{"formula": "Al₁₅Si₈BiSe₈", "sg": "C2", "xc": "r²SCANh", "volume [Å³/atom]": 23.7}
{"formula": "Sr2Al2SiO7", "sg": "P21", "xc": "HSE", "volume [Å³/atom]": 13.5}
{"formula": "Sn4SbSe7", "sg": "Cm", "xc": "r²SCAN+rVV10", "volume [Å³/atom]": 26.9}
{"formula": "α-cupric arsenate", "sg": "P2₁/c", "xc": "r²SCAN", "volume [Å³/atom]": 11.4, "experimental value": "volume 11.85 Å³/atom (diffraction)"}
{"formula": "A15 trichromium silicide", "xc": "GGA-PBEsol", "volume [Å³/atom]": 11.1, "experimental value": "volume 11.81 Å³/atom (diffraction)"}
{"formula": "Pd₂YSi₂", "sg": "I4/mmm", "xc": "GGA-PBEsol", "volume [Å³/atom]": 16.6}
{"formula": "CuZn15Sn16Sb32", "sg": "P-4", "xc": "HSEsol", "volume [Å³/atom]": 30.7}
{"formula": "Cu₁₆Mg₆Si₇", "sg": "Fm3̄m", "xc": "r²SCAN", "volume [Å³/atom]": 13.4, "experimental value": "volume 13.63 Å³/atom (diffraction)"}
{"formula": "Rb3OF", "sg": "C2/c", "xc": "r²SCAN", "volume [Å³/atom]": 29.5}
{"formula": "MgAl2O4 spinel", "sg": "Fd-3m", "xc": "r²SCAN+rVV10", "volume [Å³/atom]": 9.4, "experimental value": "volume 9.42 Å³/atom (diffraction)"}
{"formula": "Al₂Zn₁₅Ca₂", "sg": "R3̄m", "xc": "r²SCAN", "volume [Å³/atom]": 16.0}
{"formula": "Ti₂HfN₃", "sg": "P3̄m1", "xc": "r²SCAN", "volume [Å³/atom]": 10.2}
{"formula": "Ag3AuTa12O32", "sg": "P222", "xc": "HSE", "volume [Å³/atom]": 11.1}
{"formula": "NaCaAs", "sg": "P4/nmm", "xc": "r²SCAN+rVV10", "volume [Å³/atom]": 29.6}
{"formula": "PbHf₂B", "sg": "P6₃/mmc", "xc": "r²SCAN", "volume [Å³/atom]": 19.2}
{"formula": "RuFeCa₂Si₂", "sg": "P4̄m2", "xc": "r²SCAN+rVV10", "volume [Å³/atom]": 19.1}
{"formula": "W₂Bi₂O₉", "sg": "Pbcn", "xc": "r²SCAN+rVV10", "volume [Å³/atom]": 13.3, "experimental value": "volume 13.41 Å³/atom (298 K, diffraction)"}
{"formula": "Pb₃Na₂S₄", "sg": "R3̄m", "xc": "r²SCAN+rVV10", "volume [Å³/atom]": 25.0}
{"formula": "Ta₂Mg₃O₈", "sg": "C2/c", "xc": "r²SCAN", "volume [Å³/atom]": 12.3}
{"formula": "AlLiK₂P₂", "sg": "Ibam", "xc": "HSE06+D3", "volume [Å³/atom]": 21.3}
{"formula": "Co₅Si₂B", "sg": "I4/mcm", "xc": "r²SCAN", "volume [Å³/atom]": 9.9}
{"formula": "heideite (Ti₂FeS₄)", "xc": "r²SCAN", "volume [Å³/atom]": 16.9}
{"formula": "Hf2N", "sg": "P42/mnm", "xc": "r²SCAN+rVV10", "volume [Å³/atom]": 15.2}
{"formula": "UMn6Ge6", "sg": "Immm", "xc": "r²SCAN", "volume [Å³/atom]": 14.8}